DFT results

orthorhombic Ga3AlP3Sb [Pmm2], neutral Ga on the Sb site (GaSb), 32-atom cell, from the pure elements
functional: r2SCAN
remark: doubtful
ΔE_f: 0.8 eV

(11-20) rhombohedral Ru3PtAl4 surface [R-3m], 4.2 Å film
functional: PBEsol
specific surface energy: 2.6 J/m²

H-type La2Si2O7 [P-1], neutral Si vacancy (site 1 of 4), 44-atom cell
functional: HSE06
calculated widest band gap in the vicinity of the Fermi level: 3.642 eV
calculated E_gap (HOMO-LUMO): 1.802 eV
net magnetic moment of the simulation cell (spin only): 2 μB
maximum local spin moment: 0.864 μB

tetragonal NiRh2S4 [I41/amd], substitutional Bi on the Ni site (BiNi), 1 in 4
functional: r2SCAN
DOS within ~0.4 eV of E_F: 0.540 states/eV per atom

trigonal CoPtNi2Si5 [P3m1]
functional: PBEsol
B_0: 174 GPa

orthorhombic Cs3RbBr4 [Cmmm], substitutional Se on the Br site (SeBr) (next to 5 Cs and 1 Rb), 1 in 16
functional: vdW-DF2
net magnetic moment of the simulation cell (spin only): 1.005 μB

tetragonal Ti2TaRu4Al [P4/mmm]
functional: r2SCAN
DOS within ~0.4 eV of E_F: 0.166 states/eV per atom

(110) orthorhombic RuPd5GeSi2 surface [Amm2], 5.2 Å film
functional: PBEsol
work function Φ: 4.6 eV

Cd3S2Se [C2/c]
functional: r2SCAN
cell parameter a: 6.785 angstrom
cell length b: 11.75 angstrom
unit-cell parameter c: 6.779 angstrom
mass density: 6.258 g/cm³
⟨d_NN⟩: 2.720 angstrom
angle between the a and c axes of the conventional cell: 109.4 degrees

YScAgZn [F-43m], Hg substituting for Zn, 1 in 8
functional: r2SCAN
cell parameter a: 7.008 angstrom
mean distance between the dopant and its 8 nearest neighbours: 3.078 angstrom
ΔV_atom/V_atom: 0.817 %

tetragonal CdSn7O8 [P4mm]
functional: HSE06+D3(BJ)
DOS within ~0.4 eV of E_F: 0.110 states/eV per atom

Pd5Ni [P4/mmm], (101) surface, 5.3 Å film
functional: r2SCAN
work function Φ: 4.9 eV

orthorhombic LuVO3 [Pnma]
functional: HSE06
remark: doubtful: it includes the strain energy of another functional's geometry
formation energy from the elements: -3.3 eV per atom

iridium, substitutional Ag (AgIr), 1.85% Ag
functional: r2SCAN
DOS within ~0.4 eV of E_F: 0.892 states/eV per atom

post-perovskite magnesium metagermanate, substitutional Nb on the Ge site (NbGe), 1 in 6
functional: GW (G0W0@r2SCAN)
calculated widest band gap in the vicinity of the Fermi level: 2.514 eV
calculated E_gap (HOMO-LUMO): 2.043 eV
measured: undoped MgGeO3 (Pbca): optical gap 5.68 eV (polycrystal, 295 K, diffuse reflectance)

Mg4CdZn3O8 [P3m1], neutral Cu interstitial, 48-atom cell, from the pure elements
functional: LDA
remark: doubtful: it includes the strain energy of another functional's geometry
ΔE_f: 2.3 eV

(100) tetragonal TiTa surface [P4/nmm], 11.4 Å film
functional: LDA
DOS within ~0.2 eV of E_F: 1.599 states/eV per atom

tetragonal actinium oxychloride [P4/nmm], neutral O vacancy (VO), 24-atom cell, from the pure elements
functional: MACE-MPA-0 (machine-learned potential)
ΔE_f: 6.9 eV

(101) tetragonal Ba5Zn4Ga surface [P4/mmm], 11.7 Å film
functional: vdW-DF3-opt2
work function Φ: 3.0 eV

(101) tetragonal Mn2NiAl3 surface [P4/mmm], 8.0 Å film
functional: r2SCAN
DOS within ~0.2 eV of E_F: 0.558 states/eV per atom
spin polarization around the Fermi energy: -10.12 %
maximum local spin moment: 3.959 μB

WAl5 [P6322], Sn substituting for W, 1 in 8
functional: r2SCAN
cell parameter a: 4.888 angstrom
unit-cell parameter c: 8.954 angstrom
mean distance between the dopant and its 12 nearest neighbours: 2.906 angstrom
ΔV_atom/V_atom: 2.178 %

monoclinic Ta2W3Mo2 [C2/m], neutral Mo on the Ta site (MoTa), 28-atom cell, from the pure elements
functional: PET-OMat-S (machine-learned potential)
ΔE_f: 0.2 eV

BaSrSi [Pnma]
functional: LAK
remark: doubtful: it includes the strain energy of another functional's geometry
formation energy from the elements: -0.4 eV per atom

Ir2CoNi [I-4m2]
functional: HSE06
calculated band-gap energy: 0.0 eV